* cubic CdTe: HSEsol aggregate shear modulus 15.6 GPa, Young's modulus (isotropic average) 41.9 GPa, isotropic Poisson ratio ν 0.342, elastic tensor component C11 56.8 GPa, elastic tensor component C12 37.8 GPa, elastic tensor component C13 37.8 GPa; vs measured: shear modulus 14.2 GPa, Young's modulus 37 GPa (zincblende), Poisson's ratio 0.4, C11 53.8 GPa (single crystal, 300 K), C12 36.8 GPa (298 K)